Simulation summary

When CdHgSe2 (P-4m2) (on the lattice of CdHgS2) is calculated with Stillinger-Weber (force field) (remark: without LO-TO splitting), the highest phonon wavenumber at q = 0 (without LO–TO splitting) is 268 1/cm.
We ran DFT-PBEsol on tetragonal O$_{6}$Pb$_{2}$TiZr (P4mm) (-4.5% biaxial strain in the (001) plane, other dimensions held) and found that its strain energy is 64.04 meV per atom and its mean in-plane stress (negative in compression) is -18.65 GPa.
When orthorhombic ordered W$_{0.5}$Mo$_{0.5}$S$_{2}$ (Pmma) (at 1 GPa) is calculated with GFN1-xTB (tight binding), the m$_{h}$* (harmonic average over directions) is 0.780 m_e.
When a nanosheet of SSeW is calculated with DFT-PBEsol, the m$_{h}$* (harmonic average over directions) is 0.459 m_e.
We ran MS2 on trigonal AlBaHSi (P3m1) (remark: doubtful: it includes the strain energy of another functional's geometry) and found that its formation energy is -0.52 eV/atom.
When rhombohedral CuTiW$_{2}$ (R3m) is calculated with DFT-PBE (remark: doubtful: it includes the strain energy of another functional's geometry), the formation energy is 0.33 eV/atom.
When La2F3Br3 (P-6) is calculated with DFT-PBEsol, the calculated density is 5.605 g/cm^3, the nearest-neighbor distance averaged over all atoms is 2.697 angstrom, the lattice constant a is 7.015 angstrom, the unit-cell parameter c is 3.994 angstrom and the mean F-site bond distance (CN = 3) is 2.546 angstrom.
When monoclinic AlLa$_{2}$LuO$_{6}$ (C2/m) (-1.2% uniaxial strain along [010]) is calculated with DFT (r2SCAN), the lattice constant a is 9.735 angstrom, the b is 5.549 angstrom, the unit-cell parameter c is 5.692 angstrom, the calculated density is 7.534 g/cm^3, the nearest-neighbor distance averaged over all atoms is 2.037 angstrom and the minimum distance from O to its nearest neighbors is 1.899 angstrom.
When layered lithium cobalt dioxide (R3̄m) is calculated with GW (G0W0 from PBEsol), the theoretical band-gap energy is 1.85 eV.
When In4GaAlAs6 (P3m1) is calculated with DFT (LDA), the volume per atom is 25.7 Å³ per atom.
We ran DFT (r2SCAN) on GeSi7 (R3m) (on the lattice of SnSi7) and found that its minimum optical phonon frequency ω$_{min}$ at the Γ point (imaginary modes negative) is 84.85 1/cm.
When tiemannite (HgSe) is calculated with MACE-MPA-0 (machine-learned potential), the volume per atom is 31.1 Å³ per atom. In experiments on it, the volume is 27.98 Å³/atom (diffraction).
When rhombohedral AlAsGaSb (R3m) (+2% biaxial strain in the (0001) plane) is calculated with PBE+D3(BJ), the volume per atom is 27.0 Å³ per atom.
When trigonal Al$_{7}$Co$_{4}$Ni$_{3}$ (P3m1) is calculated with SevenNet-l3i5 (machine-learned potential), the volume per atom is 12.9 Å³ per atom.
We ran PBE0 on monoclinic GeMgTe$_{3}$ (Pm) (-2.4% biaxial strain in the (001) plane) (remark: doubtful: the step to a band edge, which was taken from another method's bands, may not hold here) and found that its theoretical band-gap energy is 1.37 eV.
We ran DFT-PBEsol on monoclinic B$_{4}$N$_{3}$P (Cm) (+1.5% biaxial strain in the (001) plane, other dimensions held) and found that its nearest-neighbor distance averaged over all atoms is 1.643 angstrom, its minimum distance from P to its nearest neighbors is 1.811 angstrom and its longest P bond length in the first coordination shell is 1.876 angstrom.